First-principles data

HSE06 predicts that Li8Nb2O9 (P-1) has a mean atomic volume of 9.4 Å3/atom.

r2SCAN gives zirconium nickel tin half-Heusler a ρ_calc of 7.81 g/cm^3 and an atomization energy per atom of 5.29 eV/atom. In experiments on it, the density is 7.81 g/cm³ (MgAgAs type, X-ray density, X-ray powder diffraction).

the Bethe-Salpeter equation (on r2SCAN's bands, from HSE06's gap) predicts that ZrMo2O8 (C2/m) (gap: HSE06) has an excitation energy of the lowest bright exciton (using the HSE06 band gap) of 3.38 eV.

BEEF-vdW, on RPBE's structures predicts that the Ta2Nb2C3(31-1) surface (C2/m) has an E_ads of CO (BEEF-vdW) of -2.00 eV.

r2SCAN gives MgTi2O2(PO4)2 (P21/c) a ρ_calc of 3.27 g/cm^3, a ΔE vs. competing phases of -12 meV/atom and an atomization energy per atom of 6.01 eV/atom.

r2SCAN+rVV10 predicts that Mg8Zr (I4/mmm) has a mean atomic volume of 22.1 Å3/atom.

rev-vdW-DF2 gives distorted 1T-niobium ditelluride a net magnetization of 0.00 Bohr magnetons per atom.

RPBE gives the B31 rhodium silicide(011) surface a ΔE_H (RPBE) of -0.16 eV, a ΔE_O (RPBE) of 0.44 eV and a difference in energy of adsorption (H minus O) at the GGA-RPBE level of -0.60 eV.

r2SCAN gives bismuth tetratitanate (Bi2Ti4O11) (C2/m) a mean atomic volume of 12.2 Å3/atom. Experimentally, it has a volume of 12.24 Å³/atom (diffraction).

RPBE predicts that the Y3In5(111) surface (Cmcm) has a ΔE_N (RPBE) of -1.25 eV.

RPBE predicts that Ti2AsTe2 (R-3m) (compare: mixture) has a GGA-RPBE atomic volume of 29.78 Å3/atom and a RPBE formation energy of -0.772 eV/atom.

r2SCAN predicts that Mg2GaPN4 (Pmn21) has a ρ_calc of 3.88 g/cm^3, a ΔE vs. competing phases of 34 meV/atom and an atomization energy per atom of 4.57 eV/atom.

a search for hops corrected in HSE06 (with a learned potential, which alone relaxed some or all structures) predicts that pyrochlore yttrium pyrogermanate (Fd-3m) has a lowest barrier to long-range interstitial Cu migration with the HSE06 hybrid functional of 1.961 eV.

r2SCAN gives the BaPdAs2(061) surface (Cmcm) a workfunction of 3.52 eV.

r2SCAN gives Tb3PSe2 (Immm) a ρ_calc of 7.76 g/cm^3, a ΔE vs. competing phases of 4 meV/atom and a DOS(EF) of 0.35 per eV per atom.

r2SCAN+rVV10 gives AuAsTe (C2/m) a shear modulus μ of 22 GPa and a Young's modulus of 57 GPa.

r2SCAN gives roterbärite (BiCuPdSe3) a mean atomic volume of 23.1 Å3/atom. As measured, it has a volume of 22.66 Å³/atom (diffraction).

r2SCAN gives BOYS (Sr3Y(BO3)3) (R-3) a shear modulus μ of 40 GPa and a Young's modulus of 99 GPa.

r2SCAN gives Fe5Pd (Cmmm) a net magnetization of 2.43 Bohr magnetons per atom.

r2SCAN predicts that the (001) surface of Ca3Pd4As4 (Immm) has a specific surface energy of 0.83 J/m².

r2SCAN predicts that Al4C2SeS (Pc) has a bulk modulus B of 114 GPa.

r2SCAN gives Y2Ti3O9 (Pnma) a ρ_calc of 4.71 g/cm^3, a ΔE vs. competing phases of 52 meV/atom and an atomization energy per atom of 6.95 eV/atom.

r2SCAN+rVV10 gives GdRhTe (F-43m) a mean atomic volume of 23.0 Å3/atom.

the study of a defect (r2SCAN, against HSE06's band edges) predicts that interstitial Al in Cu2MgSiS4 (Pmn21) has a formation energy of the defect with the Fermi level at mid-gap, under growth conditions that favour it of 5.40 eV and a formation energy of the interstitial with the Fermi level at midgap, referenced to the pure element of 3.26 eV.

HSE06, of the electrons alone, at long wavelengths predicts that HfZr3O8 (I-42m) has a birefringence of 0.102 and an index of refraction of 2.161.

r2SCAN+rVV10 gives ZnInAsTe (Pmn21) a mean atomic volume of 28.1 Å3/atom.

r2SCAN gives Co5O8 (F-43m) a mean atomic volume of 9.7 Å3/atom.

r2SCAN predicts that lanthanum titanium oxynitride (LaTiO2N) (I212121) has an E_f of -3.00 eV/atom.

r2SCAN gives diplatinum silicide (Pt2Si) (P-62m) a bulk modulus B of 218 GPa.

r2SCANh predicts that AgAuSe (Cmcm) has a net magnetization of 0.00 Bohr magnetons per atom.

r2SCAN predicts that Cu2Mn3O8 (C2/m) has a ρ_calc of 5.37 g/cm^3, a ΔE vs. competing phases of 17 meV/atom and an atomization energy per atom of 4.70 eV/atom. Experimentally, it has a density of 5.23 g/cm³ (monoclinic, single crystal, directly measured density, not X-ray).

r2SCAN predicts that BaIr2O6 (R3) (remark: with most of the surface rearranged) has a Wulff shape elongation of 1.14, a flatness of the equilibrium crystal habit of 1, a Wulff area fraction of the main facet family of 36 %, an area-weighted mean surface energy from the Wulff construction of 0.91 J/m², a formation energy of a 5 nm nanoparticle of -1.274 eV/atom and a Wadell sphericity of the Wulff polyhedron of 0.95.